{"formula": "Mo3S8W", "sg": "Pmm2", "case": "+1.8% [100]/[010] shear strain", "xc": "r²SCAN+D3(BJ)-ATM+SOC", "calculated minimum direct band gap [eV]": 1.441}
{"formula": "CoNb", "sg": "Pm-3m", "case": "+1% strain applied along the [111] axis", "xc": "DFT (LDA)", "DOS within ~0.4 eV of EF [states/eV per atom]": 1.438, "largest single-site spin moment (m_max) [μ_B]": 0.678, "strain energy per atom [meV per atom]": 0.336, "tension-positive uniaxial stress [GPa]": 0.770}
{"formula": "BiBrInP", "case": "freestanding sheet, under an in-plane biaxial strain of +4%", "xc": "DFT-PBEsol", "mean nearest-neighbour distance [angstrom]": 2.841, "thickness between the outermost atoms [angstrom]": 4.696, "shortest P–neighbor distance in the first coordination shell [angstrom]": 2.769, "longest P bond length in the first coordination shell [angstrom]": 2.930}
{"formula": "TlPbI2Br", "sg": "P4/mmm", "case": "at 1.5 GPa", "xc": "PBE0@PBE", "calculated minimum direct band gap [eV]": 2.065}
{"formula": "Ca3Cu2O4Cl2", "sg": "I4/mmm", "case": "-1.2% uniaxial strain along [001]", "xc": "r²SCAN+D3(BJ)-ATM", "DOS within ~0.4 eV of EF [states/eV per atom]": 0.138}
{"formula": "FeMn7Ni8", "sg": "Fmmm", "case": "+0.5% strain applied along the [100] axis", "xc": "PET-OMat-S (machine-learned potential)", "remark": "doubtful", "cell volume per atom [Å³/atom]": 12}
{"formula": "Hf2GeSiO8", "sg": "Cmm2", "xc": "DFT-PBEsol", "ΔEf [eV per atom]": -2.8}
{"formula": "GeNi2Pd2Si3", "sg": "Pm", "xc": "DFT-PBE", "cell volume per atom [Å³/atom]": 14}
{"formula": "In2Ga2PSb3", "sg": "R3m", "xc": "PET-OMAD-S (machine-learned potential)", "remark": "without LO-TO splitting", "highest phonon wavenumber at q = 0 (without LO–TO splitting) [1/cm]": 328}
{"formula": "SmLa", "sg": "R-3m", "xc": "DFT-PBEsol", "magnetic moment [μB/atom]": 3.2}
{"formula": "GaInN2", "sg": "P-4m2", "case": "[110] axis strained by +3%, remaining dimensions unchanged", "xc": "DFT-PBEsol", "remark": "doubtful: the gap is so narrow that the bands may be crossed or inverted", "calculated minimum direct band gap [eV]": 0.126, "experimental value": "In0.5Ga0.5N (alloy, wurtzite, P63mc): band gap 1.75 eV (film, 295 K, optical absorption)"}
{"formula": "BiGa2LaO6", "sg": "P-3m1", "xc": "MACE-MPA-0 (machine-learned potential)", "ΔEf [eV per atom]": -2.2}
{"formula": "Al4PAs3", "sg": "Pmm2", "xc": "DFT-PBE", "ΔEf [eV per atom]": -0.5}
{"formula": "C5NbTa2Ti2", "sg": "R3m", "case": "-2.25% strain applied along the [0001] axis", "xc": "PET-OMAD-S (machine-learned potential)", "cell volume per atom [Å³/atom]": 10}
{"formula": "PbMn2SeTe2", "sg": "Imm2", "xc": "DFT (r2SCAN)", "crystallographic density Dx [g/cm^3]": 5.262, "mean nearest-neighbour distance [angstrom]": 2.727, "lattice parameter along the a axis [angstrom]": 4.452, "b-axis lattice constant [angstrom]": 4.654, "unit cell dimension c [angstrom]": 19.84, "Mn-site bond length averaged over the 4 nearest neighbours [angstrom]": 2.714}
{"formula": "AlCu2InO4", "sg": "P2/m", "case": "under biaxial strain of -0.8% in the (001) plane", "xc": "hybrid DFT (HSE06)", "calculated minimum direct band gap [eV]": 2.503}
{"formula": "scandium orthotantalate", "sg": "P-4m2", "case": "P = 2.5 GPa", "xc": "DFT-PBEsol", "dilatation ΔV/V [%]": -1.251}
{"formula": "L10-ordered GaMn", "case": "ferromagnetic (110) planes stacked antiferromagnetically", "xc": "DFT-PBEsol", "DOS within ~0.4 eV of EF [states/eV per atom]": 0.739, "largest single-site spin moment (m_max) [μ_B]": 2.704, "energy difference ΔE with respect to the ferromagnetically initialised state [meV per Mn atom]": 109.6}
{"formula": "BaPbSe6V2", "sg": "P-6m2", "xc": "LAK", "calculated bandgap energy [eV]": 0.0}
{"formula": "PdPt3Te4", "sg": "Cm", "case": "-1% biaxial strain in the (010) plane", "xc": "DFT (LDA)", "DOS within ~0.2 eV of EF [states/eV per atom]": 0.513, "strain energy per atom [meV per atom]": 1.414, "mean biaxial stress (tension positive) [GPa]": -1.090}
{"formula": "Bi3S3SbTe3", "sg": "R3m", "case": "+2% strain applied along the [1-100] axis", "xc": "SevenNet-0+D3(BJ) (machine-learned potential)", "strain energy per atom [meV per atom]": 0.364, "tension-positive uniaxial stress [GPa]": 0.381}
{"formula": "BiLi2O6P", "sg": "R3", "xc": "DFT-PBEsol", "crystallographic density Dx [g/cm^3]": 5.669, "mean nearest-neighbour distance [angstrom]": 1.832, "lattice parameter along the a axis [angstrom]": 5.067, "unit cell dimension c [angstrom]": 13.82, "P-site bond length averaged over the 6 nearest neighbours [angstrom]": 1.738}
{"formula": "Au3In3Ti2", "sg": "Amm2", "case": "fixed Hf2Au3In3 cell", "xc": "DFT (r2SCAN)", "DOS within ~0.2 eV of EF [states/eV per atom]": 0.625}
{"formula": "L12 AlCu3", "sg": "Pm-3m", "xc": "DFT-PBE", "single-crystal elastic constant C44 [GPa]": 84.10, "Hill-averaged Poisson ratio": 0.343}